First-principles data

At the PBEsol level, ordered KBr₀.₅I₀.₅ (P4/mmm) (remark: without LO-TO splitting) shows a top zone-centre optical mode of 132 1/cm. According to PET-OMAD-S (machine-learned potential), Ga7N4As3 (R3m) (remark: without LO-TO splitting) has a top zone-centre optical mode of 608 1/cm. At the PBEsol level, As₂Cd₂Sr (P3̄m1) (remark: without LO-TO splitting) shows a top zone-centre optical mode of 170 1/cm. According to r2SCAN, NiAs-type TiAs (P63/mmc) (-0.8% biaxial strain in the (0001) plane) (remark: without LO-TO splitting) has a top zone-centre optical mode of 274 1/cm. According to PET-OMat-S (machine-learned potential), NaInO2 (R-3m) (remark: without LO-TO splitting) has a top zone-centre optical mode of 520 1/cm. At the PBEsol level, SnSiO4 (Cmmm) (-3% biaxial strain in the (001) plane) (remark: without LO-TO splitting) shows a top zone-centre optical mode of 890 1/cm. According to SevenNet-l3i5 (machine-learned potential), NiRuSi₂ (P2₁) (remark: without LO-TO splitting) has a top zone-centre optical mode of 394 1/cm. According to PBEsol, LiBaAs (P-6m2) (-1.2% biaxial strain in the (0001) plane) (remark: without LO-TO splitting) has a top zone-centre optical mode of 379 1/cm. According to PET-MAD-S 1.6 (machine-learned potential), BiGaGeSe₄ (I4̄m2) (remark: without LO-TO splitting) has a top zone-centre optical mode of 228 1/cm. At the r2SCAN level, silver cobaltite (R3̄m) ([0001] axis strained uniaxially by +0.75%) (remark: without LO-TO splitting) shows a top zone-centre optical mode of 656 1/cm. According to PET-OMAD-S (machine-learned potential), Ag₃Cu₃Sn₂ (Pm) (remark: without LO-TO splitting) has a top zone-centre optical mode of 190 1/cm. At the PBEsol level, cubic SrTiO3 (Pm-3m) (+2% uniaxial strain along [110]) (remark: without LO-TO splitting) shows a top zone-centre optical mode of 534 1/cm. In experiments on unstrained SrTiO3 (cubic perovskite, Pm-3m), the highest zone-centre phonon is 546 cm⁻¹ (earlier experimental reports). According to MACE-MPA-0 (machine-learned potential), zinc tin trioxide (R32) (remark: without LO-TO splitting) has a top zone-centre optical mode of 630 1/cm. According to PET-OMat-S (machine-learned potential), As₃Ga₃N₈ (Pm) (remark: without LO-TO splitting) has a top zone-centre optical mode of 879 1/cm. At the vdW-DF level, InGaSb2 (P3m1) (remark: without LO-TO splitting) shows a top zone-centre optical mode of 185 1/cm. According to vdW-DF-cx, delafossite silver gallate (R3̄m) (remark: without LO-TO splitting) has a top zone-centre optical mode of 654 1/cm. Experimentally, it has a highest zone-centre phonon of 674 cm⁻¹ (3-layer polytype, powder, Raman). According to PET-MAD-S 1.6+D3(BJ) (machine-learned potential), C₃PbSi₂ (Imm2) ([010] axis strained uniaxially by +0.8%) (remark: without LO-TO splitting) has a top zone-centre optical mode of 848 1/cm. According to rSCAN, a sheet of GaN (remark: doubtful; without LO-TO splitting) has a top zone-centre optical mode of 792 1/cm. According to LDA, Al6PAs3Sb2 (Pmm2) (remark: without LO-TO splitting) has a top zone-centre optical mode of 409 1/cm. At the EAM (force field) level, CoCu₂Ni (Pmm2) (remark: without LO-TO splitting) shows a top zone-centre optical mode of 289 1/cm. According to PBE, anti-CdI2-type ditantalum carbide (remark: without LO-TO splitting) has a top zone-centre optical mode of 647 1/cm. According to PBE+D3(BJ), cadmium dichloride (R3̄m) (-1% biaxial strain parallel to (0001)) (remark: without LO-TO splitting) has a top zone-centre optical mode of 227 1/cm. According to AM05, galena (lead sulphide) (remark: without LO-TO splitting) has a top zone-centre optical mode of 83 1/cm. When it is measured, the highest zone-centre phonon is 65.04 cm⁻¹ (300 K, zone-centre TO phonon). According to PET-OMAD-S (machine-learned potential), Mo₆SbSe₈ (R3̄) (remark: without LO-TO splitting) has a top zone-centre optical mode of 304 1/cm.